DFT results

formula & space group & system & theory & remark & result & experiment \\
\hline
Sn3Si5C3Ge5 & Pm & neutral Si vacancy (site 2 of 5), 32-atom cell & PBEsol & - & electronic DOS in a window of about ±0.4 eV centered on the Fermi energy 0.183 states/eV per atom & - \\
NbCoNiAl & F-43m & (110) surface, 4.2 Å film & r2SCAN & - & work function φ 4.5 eV & - \\
tetragonal HfSnO$_{4}$ & P$\bar{4}$2$_{1}$m, no. 113 & - & r2SCAN & - & length of lattice vector a 4.799 Å; unit-cell edge length c 6.438 Å & - \\
trigonal CsNa$_{2}$Li$_{3}$Bi$_{2}$ & P3m1, no. 156 & - & PBEsol & - & G$_{H}$ 4.76 GPa; Hill-averaged Young's modulus 12.88 GPa; C$_{11}$ 33.52 GPa; C$_{12}$ 14.04 GPa; C$_{13}$ 2.79 GPa; C$_{33}$ 28.22 GPa & - \\
monoclinic BiGaSe$_{3}$ (010) & P2$_{1}$/m, no. 11 & d$_{slab}$ = 11.7 Å & PBEsol & doubtful: the cells may differ in a second way, such as a distortion that only some of them made, so their differences needn't come from the stated change & electron affinity (EA) 4.2 eV & - \\
cubic Nb$_{6}$RuAu & Pm$\bar{3}$, no. 200 & Li$_{Au}$ center, substituted fraction x = 1/4 & r2SCAN+SOC & - & energy of substitution 2.2 eV & - \\
tetragonal MoCo$_{3}$Ni$_{4}$ (100) & I4/mmm, no. 139 & d$_{slab}$ = 5.2 Å & r2SCAN & - & average nearest-neighbour interatomic distance 2.444 Å; slab thickness between the outermost nuclei 3.678 Å; smallest interatomic separation 2.411 Å & - \\
tetragonal MnCoGa (110) & I4mm, no. 107 & d$_{slab}$ = 4.2 Å & HSEsol & - & calculated band gap E$_{g}$ 0.0 eV & - \\
orthorhombic AuAg$_{4}$Al (010) & Cmmm, no. 65 & d$_{slab}$ = 6.3 Å & r2SCAN & doubtful: the k-mesh, or the interpolation on it, may be too coarse & electronic DOS in a window of about ±0.2 eV centered on the Fermi energy 0.395 states/eV per atom & - \\
Co2FeAl & Fm-3m & Pb substituting for Co, 1 in 16 & rev-vdW-DF2 & doubtful & total magnetization of the cell 39.5 Bohr magnetons & - \\
Au4Ag3Al & P4/mmm & (110) surface, 6.3 Å film & optB88-vdW & doubtful: it includes the strain energy of another functional's geometry & surface energy per unit area 1.0 J/m^2 & - \\
cubic MgS (magnesium sulfide) & I$\bar{4}$3m, no. 217 & - & LAK & - & atomic volume 28 A^3/atom & MgS (Fm-3m): volume = 17.61 Å³/atom (diffraction) \\
monoclinic In$_{5}$Al$_{3}$As$_{8}$ & Pm, no. 6 & Va$_{In}^{×}$ center (site 1 of 5), 32-atom host supercell, chemical potentials taken from the elemental phases & PET-OMAD-S+D3(BJ) (machine-learned potential) & - & defect formation energy 2.9 eV & - \\
monoclinic MoWNi$_{4}$Si$_{6}$ & Pm, no. 6 & - & WC & - & electronic DOS in a window of about ±0.4 eV centered on the Fermi energy 0.265 states/eV per atom & - \\
Bi2Si3O9 & P63/m & Na substituting for Bi, 1 in 4 & PBE0 & doubtful & calculated widest gap in the density of states around E$_{F}$ 2.836 eV & - \\
monoclinic MgCd$_{2}$Zn$_{4}$O$_{7}$ & Cm, no. 8 & Va$_{Cd}^{×}$ center (site 2 of 2), 42-atom host supercell, chemical potentials taken from the elemental phases & LDA & doubtful: it includes the strain energy of another functional's geometry & defect formation energy 3.2 eV & - \\